Computed values

Calculations on Ge5Si5Sn2 in P3m1, #156 (uniaxial strain ε = +2% along [11-20]) with PBE yield an a of 4.098 Å, a c of 20.02 Å, a crystal density of 4.175 g/cm³, a mean distance to the closest neighbouring atom of 2.467 Å, a shortest Si–neighbor distance in the first coordination shell of 2.354 Å and a d_max from Si to its first coordination shell of 2.624 Å.

Calculations on CNZr3 in R-3, #148 (under biaxial strain of -3% in the (0001) plane) with PBEsol yield an a of 5.482 Å, a c of 16.14 Å, a crystal density of 7.106 g/cm³, a mean distance to the closest neighbouring atom of 2.243 Å, a shortest C–neighbor distance in the first coordination shell of 2.249 Å and a d_max from C to its first coordination shell of 2.285 Å.

Calculations on Cr2IP in Pmn2_1, #31 (uniaxial strain ε = +1% along [001]) with PBE yield an a of 3.759 Å, a b of 6.671 Å, a c of 6.379 Å, a crystal density of 5.436 g/cm³, a mean distance to the closest neighbouring atom of 2.562 Å and a shortest Cr–neighbor distance in the first coordination shell of 2.407 Å.

With PBE, we obtain for Cs2Ba3Sr3 in R3m (+1% uniaxial strain along [0001]) an a of 7.229 Å, a c of 35.84 Å, a crystal density of 2.889 g/cm³, a mean distance to the closest neighbouring atom of 4.420 Å, a shortest Cs–neighbor distance in the first coordination shell of 4.419 Å and a d_max from Cs to its first coordination shell of 4.519 Å.

Calculations on CLa6V23 in Fm-3m, #225 with PBE yield an a of 12.72 Å.

With r2SCAN, we obtain for B2O7PbSc2 in R32, #155 an a of 5.173 Å, a c of 26.15 Å, a crystal density of 3.541 g/cm³ and a mean distance to the closest neighbouring atom of 1.608 Å.

With PBE, we obtain for CMnOSi in Cm, #8 (under biaxial strain of -1.5% in the (001) plane) an a of 5.266 Å, a b of 3.097 Å, a c of 5.419 Å, a crystal density of 4.173 g/cm³, a mean distance to the closest neighbouring atom of 1.850 Å and a shortest O–neighbor distance in the first coordination shell of 1.765 Å.

Calculations on ordered Al0.5Ga0.5P0.5As0.25Sb0.25 in Cm, #8 with PBEsol yield an a of 13.33 Å, a b of 4.016 Å, a c of 6.947 Å, a crystal density of 4.101 g/cm³, a mean distance to the closest neighbouring atom of 2.409 Å and an angle β between the conventional lattice vectors a and c of 100.1 deg.

With PBE, we obtain for rock-salt AgCl in Fm-3m an a of 5.606 Å, a crystal density of 5.404 g/cm³ and a mean distance to the closest neighbouring atom of 2.803 Å. As measured, AgCl (Fm-3m) has a = 5.556 Å (rock salt) and a density of 5.55 g/cm³ (cerargyrite, 298 K).

Calculations on GaInO3 in R-3, #148 (under biaxial strain of +0.8% in the (0001) plane) with PBEsol yield an a of 5.284 Å, a c of 14.02 Å, a crystal density of 6.835 g/cm³, a mean distance to the closest neighbouring atom of 1.997 Å, a shortest O–neighbor distance in the first coordination shell of 1.966 Å and a d_max from O to its first coordination shell of 2.281 Å.

Calculations on AlMn3Zn2 in P4/mmm, #123 with PBE yield an a of 2.749 Å, a c of 10.68 Å, a crystal density of 6.635 g/cm³ and a mean distance to the closest neighbouring atom of 2.631 Å.

Calculations on beta-quartz O2Si (under biaxial strain of -2% in the (0001) plane) with PBEsol yield an a of 4.984 Å, a c of 5.697 Å, a crystal density of 2.442 g/cm³, a mean distance to the closest neighbouring atom of 1.612 Å, a shortest O–neighbor distance in the first coordination shell of 1.612 Å and a d_max from O to its first coordination shell of 1.612 Å. When unstrained O2Si (β-quartz, P6222) is measured, a = 5.01, c = 5.47 Å (high-temperature phase) and the density is 2.53 g/cm³ (high-temperature phase).

With PBEsol, we obtain for ordered Sn0.5Si0.5O2 in C222_1, #20 (under biaxial strain of -1% in the (001) plane) an a of 7.115 Å, a b of 7.140 Å, a c of 7.496 Å, a crystal density of 3.677 g/cm³, a mean distance to the closest neighbouring atom of 1.694 Å and a shortest O–neighbor distance in the first coordination shell of 1.644 Å.

Calculations on monoclinic ZrO2 in P21/c (+3% biaxial strain in the (001) plane) with PBEsol yield an a of 5.282 Å, a b of 5.369 Å, a c of 5.182 Å, a crystal density of 5.671 g/cm³, a mean distance to the closest neighbouring atom of 2.123 Å and a shortest Zr–neighbor distance in the first coordination shell of 2.094 Å. In experiments on ZrO2 (P21/c), a = 5.151, b = 5.212, c = 5.317 Å (high-resolution neutron powder diffraction, on the paper's own axes). In experiments on unstrained ZrO2 (α, monoclinic, P21/c), the density is 5.68 g/cm³ (293 K).

Calculations on La2AlAs3 in P-6m2 (at 0.5 GPa) with PBEsol yield an a of 4.069 Å, a c of 10.55 Å, a crystal density of 5.813 g/cm³, a mean distance to the closest neighbouring atom of 2.896 Å, a shortest La–neighbor distance in the first coordination shell of 3.003 Å and a d_max from La to its first coordination shell of 3.354 Å.

Calculations on ordered SrHf0.5Zr0.5O3 in Pmm2, #25 (P = 9 GPa) with PBEsol yield an a of 4.041 Å, a b of 8.090 Å, a c of 4.065 Å, a crystal density of 6.759 g/cm³, a mean distance to the closest neighbouring atom of 2.145 Å and a shortest O–neighbor distance in the first coordination shell of 1.989 Å.